First-principles data

At the revPBE level, CaFeO2 [P4/mmm] shows a density of states N(E) averaged over approximately EF ± 0.2 eV of 0.449 states/eV per atom, a mean Fermi velocity ⟨vF⟩ of 3.519 10⁵ m/s, a spin polarisation near the Fermi level of -64.22 % and a maximum spin magnetic moment on a single atom of 2.671 μB.

According to rev-vdW-DF2, GaInSeTe [R3m, rhombohedral] (remark: doubtful: it includes the strain energy of another functional's geometry) has a heat of formation of -0.3 eV per atom.

According to GGA-PBEsol, Sn2Si4C5Ge [Cm] (+2.25% shear strain between [010] and [100]) has a calculated E_gap of 0.0 eV.

At the PET-OMat-S (machine-learned potential) level, the yttrium scandium tantalum oxide YScTa₂O₈ [P2, monoclinic] shows an average volume per atom of 13 A^3/atom.

At the GGA-PBE level, the indium gold oxide InAu₇O₄ [C2/m, monoclinic] shows a heat of formation of 0.0 eV per atom.

At the HSE06@PBE level, Cs2PbMgBr6 [Pmm2] shows a calculated min. direct gap of 2.571 eV.

According to GGA-PBE, In₅BN₆ [Cm, monoclinic] (remark: doubtful) has a modulus of rigidity (Hill average) of 62.37 GPa, a Hill-averaged Young's modulus of 162.8 GPa, a ν_VRH of 0.305, a speed of sound (longitudinal, polycrystalline) of 5.770 km/s, a transverse acoustic velocity vT in polycrystalline form of 3.056 km/s and a Debye temperature (elastic) of 423.3 K.

According to GGA-PBE, the Lu-Mn-Co compound Lu₂Mn₃Co₄ [R-3m, rhombohedral] has a heat of formation of -0.1 eV per atom.

According to PBE+D3, the beryllium sulfide BeS₂ [Cccm, orthorhombic] (+4.5% (001) biaxial strain) has a me* of 0.38 m_e.

According to GGA-PBE, Li₂Na₂Se₃O [P3m1, trigonal] has a heat of formation of -0.8 eV per atom.

According to PBE+U, the scandium manganese aluminum oxide ScMnAl₂O₆ [Pc, monoclinic] has an average volume per atom of 10 A^3/atom.

At the GGA-PBEsol level, the bismuth ruthenium iron oxide BiRuFe₂O₆ [R3, rhombohedral] shows a heat of formation of -1.2 eV per atom.

According to r²SCAN, theta-alumina [C2/m, monoclinic] (-1.5% (001) biaxial strain) has a calculated E_gap of 5.7 eV. In experiments on unstrained Al2O3 (θ, C2/m), the band gap is 7.4 eV.

At the WC level, NbO2 [C2/m] (+1.2% biaxial strain in the (100) plane) shows a calculated E_gap of 0.0 eV. In experiments on unstrained NbO2 (I41/a), the band gap is 0.88 eV.

According to HSE06@PBE, the hafnium zirconium oxide HfZr₃O₈ [I-42m, tetragonal] has a calculated E_gap of 6.2 eV.

At the PET-OMat-S+D3(BJ) (machine-learned potential) level, BiI3 [P-3] shows an average volume per atom of 45 A^3/atom. In experiments on it, the volume is 41.94 Å³/atom (diffraction).